{"formula": "hexagonal intermetallic ScPd2Ga", "sg": "P6_3/mmc", "xc": "hybrid DFT (HSE06)", "calculated band-gap energy [eV]": 0.00}
{"formula": "delta′-niobium(III) nitride", "sg": "P6_3/mmc", "case": "-0.8% uniaxial strain along [0001]", "xc": "DFT (r2SCAN)", "bulk resistivity × MFP, basal plane [10⁻¹⁶ Ω m²]": 27.49, "bulk resistivity × MFP, c direction [10⁻¹⁶ Ω m²]": 19.39, "strain energy [meV per atom]": 1.359, "uniaxial stress (tension positive) [GPa]": -4.913}
{"formula": "tetragonal intermetallic BaLaPd2", "sg": "P4/mmm", "xc": "DFT-PBEsol", "electronic density of states near the Fermi level (within about 0.2 eV) [states/eV per atom]": 0.539, "mean Fermi speed [10⁵ m/s]": 4.740, "VRH shear modulus G [GPa]": 18.42, "Young's modulus (Voigt–Reuss–Hill average) [GPa]": 49.50, "second-order elastic constant C11 [GPa]": 84.83, "second-order elastic constant C12 [GPa]": 41.31}
{"formula": "monoclinic Mg3Zn3S2Se4", "sg": "Cm", "xc": "hybrid DFT (HSE06)", "E_form [eV per atom]": -1.17}
{"formula": "Ag5Cu4", "sg": "I4/mmm", "xc": "DFT (r2SCAN)", "remark": "doubtful: two programs disagree under PBEsol", "cell volume per atom [Å³/atom]": 14.8}
{"formula": "monoclinic intermetallic Ti2MoAl2", "sg": "C2/m", "xc": "hybrid DFT (HSE06)", "electronic density of states near the Fermi level (within about 0.2 eV) [states/eV per atom]": 0.465, "VRH shear modulus G [GPa]": 80.25, "Young's modulus (Voigt–Reuss–Hill average) [GPa]": 202.2, "Poisson's ratio νH in the Hill approximation": 0.260, "longitudinal sound velocity vl (polycrystalline) [km s⁻¹]": 6.929, "isotropic aggregate VS [km s⁻¹]": 3.945}
{"formula": "scheelite-type LuVO4", "sg": "I41/a", "case": "+1.5% shear strain between [100] and [001]", "xc": "DD-RSH-CAM+SOC", "calculated direct gap Eg,dir [eV]": 5.533, "experimental value": "unstrained LuVO4 (I41/amd): band gap 3.76 eV (optical absorption)"}
{"formula": "monoclinic AgGaTe2O8", "sg": "C2/m", "xc": "DFT-PBEsol", "VRH shear modulus G [GPa]": 19.05, "Young's modulus (Voigt–Reuss–Hill average) [GPa]": 48.64, "Poisson's ratio νH in the Hill approximation": 0.276, "longitudinal sound velocity vl (polycrystalline) [km s⁻¹]": 3.422, "isotropic aggregate VS [km s⁻¹]": 1.902, "θD^el [K]": 257.3}